Calculated properties

VPd5 (Cmmm), -2.4% biaxial strain in the (100) plane
functional: DFT (r2SCAN)
longest distance from V to its first shell of neighbours: 2.763 Å
strain normal to the (100) plane: 3.161 %

rhombohedral Sr2ZnAsPO8 (R3m)
functional: DFT-PBEsol
median energy of the optical transitions: 9.644 eV

rhombohedral Cd3HgZn4Se8 (R3m), at a pressure of 6 GPa
functional: SevenNet-0 (machine-learned potential)
volume: 24 Å³/atom

TiO2-II (Pbcn)
functional: DFT-PBEsol
volume: 10 Å³/atom
expt.: TiO2 (P42/mnm): volume = 10.38 Å³/atom (diffraction)

monoclinic ordered Mg0.25Zn0.75O (Pm), ε_[001] = -1.5%, uniaxial
functional: DFT-PBEsol
volume: 12 Å³/atom

tetragonal Al2GeS (I-42d), at a pressure of 2 GPa
functional: MACE-MPA-0 (machine-learned potential)
volume: 22 Å³/atom

Sc3O (P6322), +1.5% biaxial strain in the (0001) plane
functional: DFT (r2SCAN)
strain normal to the (0001) plane: -0.768 %

cubic ScIrCoGe (F-43m), at a pressure of 10 GPa
functional: optB88-vdW
magnetic moment: 0.3 μB/atom

orthorhombic Ga2AlB2N5 (Imm2), +1.8% shear, axes [010] and [001]
functional: DFT (r2SCAN)
median energy of the optical transitions: 9.746 eV
energy relative to the unstrained cell: 2.026 meV/atom
shear stress: 4.101 GPa

CdSrCrSnO6 (F-43m)
functional: DFT (r2SCAN)
formation energy: -2.0 eV/atom

rhombohedral ordered Sn0.1875Ge0.75Si0.0625 (R3m), -1.6% biaxial strain parallel to (0001)
functional: DFT (r2SCAN)
theoretical band gap: 0.0 eV

BaAgAlF6 (P312), at 1.5 GPa
functional: hybrid DFT (HSE06)
theoretical smallest direct gap: 5.135 eV
median energy of the optical transitions: 16.67 eV